Crystal & Space group & System & Theory & Remark & Calculated bandgap energy [eV] & expt. \\
\hline
monoclinic MgZn5Al4N8 & C2, monoclinic & - & HSE06@PBE & - & 2.62 & - \\
rhombohedral Bi2S3 & R-3m, rhombohedral & freestanding sheet, 3L & rev-vdW-DF2 & - & 0.65 & bulk Bi2S3 (orthorhombic, Pnma): band gap 1.3 eV \\
HfRu & - & (110) film, about 11 Å thick & PBEsol & - & 0.00 & - \\
SnSiO4 & Cmmm & - & HSE06@PBE & - & 4.03 & - \\
(110) cubic Cr3Te surface & Fm-3m, cubic & 6.3 Å thick & LDA & doubtful & 0.00 & - \\
(11-20) rhombohedral NaBiS2 surface & R-3m, rhombohedral & 8.0 Å thick & HSE06@PBE & - & 2.50 & NaBiS2 (alloy, Fm-3m): band gap 1.4 eV (nanostructure, optical absorption) \\
CdAl2 & Immm & - & PBE & - & 0.00 & - \\
BiSbSeTe2 & Pm & sheet, 1 layer & r2SCAN+D3(BJ) & - & 1.15 & - \\